TiVGe in Ima2, #46 / MACE-MPA-0 (machine-learned potential) / Hill-averaged shear modulus G$_{H}$: 79.25 GPa / VRH Young's modulus: 200.7 GPa / Poisson's ratio from the Hill-averaged bulk and shear moduli: 0.266 / polycrystalline longitudinal sound velocity: 6.305 km s⁻¹ / transverse elastic wave velocity in the polycrystal: 3.558 km s⁻¹ / Debye temperature from elastic constants: 476.1 K
Na$_{2}$SrO$_{2}$ in P-3m1, #164 / PBEsol+D3 / E$_{f}$: -2.08 eV/atom
NbCu$_{2}$Zn$_{3}$ in P4/mmm, #123 / GGA-PBEsol / resistivity–mean free path product in the basal plane: 8.335 10⁻¹⁶ Ω m² / ρ$_{0λ}$ along c: 11.65 10⁻¹⁶ Ω m² / Poisson's ratio from the Hill-averaged bulk and shear moduli: 0.314 / polycrystalline longitudinal sound velocity: 5.159 km s⁻¹ / transverse elastic wave velocity in the polycrystal: 2.686 km s⁻¹ / Debye temperature from elastic constants: 377.1 K
Cu3Rh2Pt in P3m1 / DFT-LDA / E$_{f}$: 0.05 eV/atom
Co$_{3}$NiSi$_{4}$ in R3, #146 / HSEsol / computed band gap: 0.00 eV
cinnabar (HgS) / rev-vdW-DF2 / V/N: 24.3 A^3/atom [observed: volume = 23.55 Å³/atom (diffraction)]
Lu$_{2}$TeH$_{4}$ in R-3m, #166 / AM05 / V/N: 12.3 A^3/atom
Si$_{2}$Ge$_{3}$C in Imm2, #44, +1% (001) biaxial strain / HSE / E$_{strain}$: 2.182 meV/atom / average in-plane stress (σ$_{xx}$ + σ$_{yy}$)/2 (tensile > 0): 1.936 GPa
LaAlS$_{2}$ in P2$_{1}$/m, #11 / GGA-PBEsol / m$_{h}$* (harmonic average over directions): 0.781 m_0 / Hill-averaged shear modulus G$_{H}$: 45.40 GPa / VRH Young's modulus: 112.0 GPa / highest phonon frequency at q = 0 for the cell used in the calculation: 404.6 1/cm / Poisson's ratio from the Hill-averaged bulk and shear moduli: 0.234 / polycrystalline longitudinal sound velocity: 5.327 km s⁻¹
TiFeCoSi in F-43m, #216, -0.75% (001) biaxial strain / DFT-LDA (remark: doubtful: the smearing may have much effect on the result) / spin polarisation in the vicinity of the Fermi level: 52.10 % / maximum local spin moment: 0.518 μ_B
Ca2MgAu in Cmmm / AM05 / V/N: 26.5 A^3/atom
Sr$_{3}$CuAg$_{2}$As$_{3}$ in R32, #155 / r²SCAN / theoretical density: 5.804 g/cm³ / average nearest-neighbor distance: 2.744 Å / unit-cell parameter a: 7.617 Å / unit-cell edge length c: 13.10 Å / average distance from Cu to its 3 nearest neighbors: 2.406 Å / average distance from Ag to its 3 nearest neighbors: 2.608 Å